Calculated properties

At the PET-MAD-S 1.6 (machine-learned potential) level, CuGe2N3 (space group Cmc21) (-2.4% biaxial strain in the (001) plane) shows a total energy per atom referenced to zero strain of 15.28 meV per atom and a direction-averaged in-plane stress σ_ip (positive for tension) of -9.450 GPa.
According to PET-OMAD-S (machine-learned potential), Lu3ZrSe4 (space group Pm-3m) has an elastic constant C11 of 191.3 GPa, an elastic constant C12 of 21.95 GPa and an elastic constant C44 of -5.55 GPa.
According to GFN1-xTB (tight binding), ordered CuCl0.75Br0.25 (space group P3m1) (remark: without LO-TO splitting) has a top zone-centre optical mode of 253 cm⁻¹.
At the r²SCAN level, Na3Ag2CoO4 (space group Pmn21) shows a highest spin magnetic moment among all atomic sites of 2.900 μ_B.
At the PBEsol level, TiSiC2 (space group Pmm2) shows a crystallographic density D_x of 3.745 g/cm^3, an average nearest-neighbor distance of 1.779 Å, a cell length a of 2.561 Å, a unit-cell edge length b of 2.940 Å, a cell parameter along the c axis of 5.887 Å and a Ti-site bond length averaged over the 2 nearest neighbours of 2.143 Å.
According to LDA, CoBN2 (space group P-6m2) (remark: doubtful: it relaxed to a cell whose proportions differ from the given one's by over 8%) has a ΔH_f of -0.26 eV per atom.
At the LDA level, CSi3 (space group P3m1) shows a cell volume per atom of 14.1 Å^3/atom.
At the PW91 level, BeZnSTe (space group Cm) ((001)-plane biaxial strain: +1.6%) shows a calculated direct gap E_g,dir of 1.809 eV.
At the PBEsol level, CsCl-type HfRu (remark: doubtful) shows a cell volume per atom of 16.5 Å^3/atom. In experiments on it, the volume is 16.90 Å³/atom (diffraction).
According to PBE+D3(BJ), ordered Sn1.5Ge0.5C (space group P3m1) has a ΔH_f of 0.83 eV per atom.
At the PBE level, antiperovskite CdCNi3 (space group Pm-3m) shows a density of states N(E) averaged over approximately E_F ± 0.2 eV of 0.838 states/eV per atom.
According to LDA, MoZrN2 (space group P-6m2) (on the lattice of HfZrN2) (remark: doubtful) has a ⟨v_F⟩ of 3.231 10⁵ m/s.
According to PBEsol, Gd2AuSn4 (space group P-4m2) (+2.4% uniaxial strain along [100], other dimensions held) has a density of states N(E) averaged over approximately E_F ± 0.2 eV of 0.553 states/eV per atom, a near-E_F spin polarization of -22.37 %, a highest spin magnetic moment among all atomic sites of 6.794 μ_B, a total energy per atom referenced to zero strain of 4.121 meV per atom and an axial stress under uniaxial loading (tensile positive) of 2.263 GPa.
At the PBE level, wurtzite cadmium monosulfide shows a calculated direct gap E_g,dir of 1.071 eV. In the lab, CdS (P63mc) shows a band gap of 2.42 eV.
According to LDA, BiCuSeO (space group P4/nmm) (at a pressure of 8 GPa) has a cell volume per atom of 15.5 Å^3/atom.
According to PBE, Tb4NiSb (space group P4/mcc) has a cell length a of 7.168 Å and a cell parameter along the c axis of 6.289 Å.